Calculated properties

At the PBEsol+DMFT level, CoBiS in Pmn21 (+0.75% biaxial strain in the (010) plane) shows a computed band gap of 0.00 eV.
According to SevenNet-0 (machine-learned potential), Al$_2$Co$_3$Hf in P4/mmm, No. 123 has a bulk modulus of 176 GPa.
According to DFT (r2SCAN), Ga$_7$AlAs$_7$Bi in R3m, No. 160 has a density of 5.433 g/cm³, a mean distance to the nearest neighbour of 2.468 Å, a lattice constant a of 4.067 Å, a lattice constant c of 79.89 Å and a mean distance from the Bi site to its 4 nearest neighbours of 2.652 Å.
As measured, unstrained Hf3N4 (I-43d) has a band gap of 2.05 eV (soft X-ray absorption and emission spectroscopy). At the GLLB-SC level, cubic trihafnium tetranitride in I$\bar{4}$3d, No. 220 (-1.5% uniaxial strain along [110]) shows a computed band gap of 2.23 eV.
According to hybrid DFT (HSE06), chromium monosulfide in P6$_3$/mmc, No. 194 (remark: not the ground state) has a net magnetic moment of 2.00 μB/atom.
According to DFT-PBEsol, B33 HfPt in Cmcm has a density of states within about 0.2 eV of the Fermi level of 0.471 states/eV per atom, a mean Fermi velocity of 4.274 10⁵ m/s, a Drude plasma energy (mean over directions) of 4.022 eV and a resistivity times mean free path, ρλ (mean over directions) of 16.68 10⁻¹⁶ Ω m².
At the DFT-PBEsol level, La2AuCuGe2 in P3m1 shows an elastic constant C33 of 84.47 GPa, an elastic constant C44 of 48.95 GPa, a Poisson's ratio (Hill average) of 0.284, a longitudinal speed of sound in a polycrystal of 4.072 km/s, a transverse speed of sound in a polycrystal of 2.235 km/s and an elastic Debye temperature of 264.2 K.
At the DFT-PBEsol level, Mg$_2$Be$_2$Se$_3$Te in R3m, No. 160 (-2% uniaxial strain along [1-100]) shows a computed smallest direct gap of 0.859 eV.
According to DFT (r2SCAN), germanium ditelluride in Fdd2, No. 43 has a longest distance from Ge to its first shell of neighbours of 2.611 Å.
According to HSEsol, Al<sub>2</sub>BiSbTe<sub>4</sub> in P2/m has a volume of 26.9 Å³/atom.
According to DFT (r2SCAN), MgCaSrTeO$_6$ in Cm, No. 8 has a volume of 12.1 Å³/atom.
According to DD-r2SCANH, Zn$_2$MgS$_2$Te in Imm2, No. 44 (-2.4% uniaxial strain along [100]) has a computed smallest direct gap of 2.550 eV.
According to PET-MAD-S 1.6 (machine-learned potential), Sc$_2$SbTe in P$\bar{6}$m2, No. 187 has a volume of 25.9 Å³/atom.
According to DFT (r2SCAN), ZnBeSeTe in R3m, No. 160 (remark: without LO-TO splitting) has a highest zone-center phonon frequency of 526 cm-1.
At the DFT (r2SCAN) level, CsNaLiTaS4 in I-4 (at 3 GPa) shows a static dielectric constant of 7.2.
At the hybrid DFT (HSE06) level, PtNb$_2$ in I4/mcm, No. 140 (+1.6% biaxial strain in the (001) plane) shows a lowest optical phonon at the zone centre (negative if imaginary) of 91.73 cm⁻¹.